At the r²SCAN level, RbLi2BN2 (I4/mmm) (remark: doubtful: two programs disagree under PBEsol) shows a lattice thermal conductivity along the c axis at 300 K of 2.132 W/(m K). According to r²SCAN+D3(BJ), 2H-SnS2 (P-3m1) (remark: doubtful: two programs disagree under rev-vdW-DF2) has a lattice thermal conductivity along the c axis at 300 K of 2.292 W/(m K). Experimentally, SnS2 (P-3m1) has a thermal conductivity of 3.45 W/(m K) (nanostructure, 16 nm, in the basal plane, 295 K, microfabricated thermoelectric measurement platform). According to PBEsol, TiSi4C5 (R3m, no. 160) (remark: doubtful) has a lattice thermal conductivity along the c axis at 300 K of 35.24 W/(m K). At the r²SCAN+rVV10 level, h-BN (P63/mmc) (at 4 GPa) (remark: doubtful) shows a lattice thermal conductivity along the c axis at 300 K of 21.63 W/(m K). Experimentally, BN (P63/mmc) at ambient pressure has a thermal conductivity of 4.8 W/(m K) (along c, 295 K, time-domain thermoreflectance). At the PBEsol level, Mg2Cd4ZnS7 (R3m) (remark: doubtful) shows a lattice thermal conductivity along the c axis at 300 K of 6.133 W/(m K). At the r²SCAN level, Ga2PBi (P3m1, no. 156) (remark: doubtful; metallic, and in good metals electrons carry most of the heat; the lattice part leaves out scattering by electrons, so may be too high) shows a lattice thermal conductivity along the c axis at 300 K of 7.888 W/(m K). According to r²SCAN+D3(BJ), 1T-hafnium(IV) sulfide (remark: doubtful: two programs disagree under rev-vdW-DF2) has a lattice thermal conductivity along the c axis at 300 K of 2.977 W/(m K). According to r²SCAN, CdAlSbTe (R3m, no. 160) (remark: doubtful) has a lattice thermal conductivity along the c axis at 300 K of 7.176 W/(m K). According to PBEsol, NaLiBe2As2 (P-3m1, no. 164) (remark: doubtful) has a lattice thermal conductivity along the c axis at 300 K of 1.266 W/(m K). According to PBEsol, CdZnO2 (P-4m2, no. 115) (remark: doubtful) has a lattice thermal conductivity along the c axis at 300 K of 12.65 W/(m K). According to PBEsol, Ga3AsBi2 (P3m1, no. 156) (remark: doubtful; metallic, and in good metals electrons carry most of the heat; the lattice part leaves out scattering by electrons, so may be too high) has a lattice thermal conductivity along the c axis at 300 K of 6.102 W/(m K). At the PBEsol level, silver aluminum diselenide (P-4m2, no. 115) (remark: doubtful) shows a lattice thermal conductivity along the c axis at 300 K of 1.323 W/(m K).